SiGe (space group Imm2) (+1% biaxial strain in the (001) plane) was studied in GGA-PBE, where its lattice constant a equals 3.992 Å, its lattice constant b equals 13.18 Å, its lattice constant c equals 6.814 Å, its density equals 3.731 g/cm³, its mean distance to the nearest neighbour equals 2.418 Å and its shortest distance from Si to its first shell of neighbours equals 2.406 Å.
TaInSr2O6 (space group C2/m) (+2% biaxial strain in the (100) plane) was studied in HSE06@PBE, where its computed smallest direct gap equals 5.404 eV. Measurements on unstrained TaInSr2O6 (P21/c) find a band gap of 3.84 eV (powder, diffuse reflectance).
Within DFT-LDA, Mo2N (space group R-3m) is found to have a density of states within about 0.2 eV of the Fermi level of 0.583 states/eV per atom and a mean Fermi velocity of 3.993 10⁵ m/s.
Within GGA-PBEsol, AlGaS3 (space group C2/m) is found to have a computed band gap of 1.45 eV.
Within DFT-LDA, YNb (space group Cm) (remark: doubtful: it includes the strain energy of another functional's geometry) is found to have a formation energy of 0.33 eV per atom.
AlIn3As4 (space group P-43m) (+3% shear strain between [110] and [001]) was studied in SevenNet-0 (machine-learned potential), where its energy relative to the unstrained cell equals 1.926 meV/atom and its shear stress equals 0.733 GPa.
CuPt-ordered AlInP2 (-3.6% biaxial strain in the (0001) plane) was studied in GGA-PBEsol, where its lattice constant a equals 3.865 Å, its lattice constant c equals 20.10 Å, its density equals 3.903 g/cm³, its mean distance to the nearest neighbour equals 2.380 Å, its shortest distance from Al to its first shell of neighbours equals 2.346 Å and its longest distance from Al to its first shell of neighbours equals 2.365 Å.
SnPb5Se6 (space group P2/m) (+1.6% biaxial strain in the (010) plane) was studied in GGA-PBE, where its volume equals 30.3 Å³ per atom.
AuPt (space group P-6m2) (+1.5% biaxial strain in the (0001) plane) was studied in GGA-PBEsol, where its lattice constant a equals 2.825 Å, its lattice constant c equals 4.695 Å, its density equals 20.07 g/cm³, its mean distance to the nearest neighbour equals 2.825 Å, its shortest distance from Au to its first shell of neighbours equals 2.825 Å and its longest distance from Au to its first shell of neighbours equals 2.858 Å.
TiZrBa2O6 (space group Pmm2) (at 6 GPa) was studied in GGA-PBEsol, where its lattice constant a equals 4.058 Å, its lattice constant b equals 8.029 Å, its lattice constant c equals 4.095 Å, its density equals 6.343 g/cm³, its mean distance to the nearest neighbour equals 2.124 Å and its shortest distance from Ti to its first shell of neighbours equals 1.841 Å.
CrHo2As2 (space group P3m1) was studied in GGA-PBE (remark: 4f levels left out), where its computed gap between filled and empty bands at the mesh's k-points, which can be wider than the band gap (0 if under 0.1 eV) equals 0.00 eV.
AlBN2 (space group P3m1) was studied in GGA-PBEsol, where its volume equals 8.2 Å³ per atom.